Computed values

In experiments on PbS0.5Se0.5 (alloy, Fm-3m), the band gap is 0.33 eV (300 K).
Task: estimate the HSEsol result for Pb2SSe (R-3m).
Answer: theoretical width of the largest electronic gap close to E_F 0.861 eV and theoretical electronic gap between occupied and empty levels 0.861 eV

Task: estimate the HSE06@PBE result for Pb5Se4Te (C2/m).
Answer: theoretical width of the largest electronic gap close to E_F 0.636 eV and theoretical electronic gap between occupied and empty levels 0.636 eV

In the lab, undoped ZnS (sphalerite, F-43m) shows a band gap of 3.7 eV (0 K).
Q: What does DFT-PBEsol give for a lithium substitutional on zinc (Li_Zn) (site 5 of 5) in ZnS (zinc sulfide) (Cm) (1 of 15 replaced)?
A: The theoretical width of the largest electronic gap close to E_F is 2.160 eV and the theoretical electronic gap between occupied and empty levels is 0.000 eV.

Task: estimate the PBE0 result for Cd3Zn3TeS2Se3 (P31m).
Answer: theoretical width of the largest electronic gap close to E_F 2.681 eV and theoretical electronic gap between occupied and empty levels 2.681 eV

Task: estimate the DFT-PBEsol result for Na2HPO4 (disodium hydrogen phosphate) (P21).
Answer: theoretical width of the largest electronic gap close to E_F 4.827 eV and theoretical electronic gap between occupied and empty levels 4.827 eV

In the lab, ZnSnO3 (phase not stated) shows a band gap of 3.5 eV (1e+20 carriers per cm³).
Q: What does RPBE give for an aluminum substitutional on tin (Al_Sn) in ZnSnO3 (zinc metastannate) (P2/c) (Al doping level: 25%)?
A: The theoretical width of the largest electronic gap close to E_F is 0.642 eV and the theoretical electronic gap between occupied and empty levels is 0.000 eV.

In experiments on undoped HfO2 (phase not stated), the band gap is 5.55 eV.
Task: estimate the HSE06@PBE result for a palladium substitutional on hafnium (Pd_Hf) in anatase hafnium oxide (I41/amd) (1 of 10 replaced) (remark: doubtful).
Answer: theoretical width of the largest electronic gap close to E_F 3.338 eV

Task: estimate the DFT-PBE result for a silicon substitutional on phosphorus (Si_P) (next to 1 Al and 3 In) in InAlPAs (R3m) (1 of 8 replaced) (remark: doubtful).
Answer: theoretical width of the largest electronic gap close to E_F 0.758 eV

Task: estimate the PBEsol0 result for HfSiC2 (Cm) (biaxially strained by -1.5% in the ordered crystal's own (11-20) plane).
Answer: theoretical width of the largest electronic gap close to E_F 2.078 eV and theoretical electronic gap between occupied and empty levels 2.078 eV

Q: What does PBE+U give for a nitrogen substitutional on oxygen (N_O) (2-fold site) in LaCu2InO4 (C2/m) (+2% biaxial strain in the (001) plane (indexed on the ordered cell), 25% N doping)?
A: The theoretical width of the largest electronic gap close to E_F is 0.719 eV and the theoretical electronic gap between occupied and empty levels is 0.290 eV.

Experiment gives unstrained GaS (beta polytype, hexagonal, P63/mmc) a band gap of 2.53 eV (300 K, photomodulated reflectance).
Task: estimate the DFT (LDA) result for beta-gallium(II) sulfide (at a (0001) biaxial strain of -2.25%).
Answer: theoretical width of the largest electronic gap close to E_F 1.588 eV and theoretical electronic gap between occupied and empty levels 1.588 eV

Q: What does HSE06@PBE give for a neutral selenium-on-hafnium antisite (Se_Hf) in Hf2ZrS4Se2 (C2/m) (27 atoms per supercell)?
A: The theoretical width of the largest electronic gap close to E_F is 1.886 eV and the theoretical electronic gap between occupied and empty levels is 1.886 eV.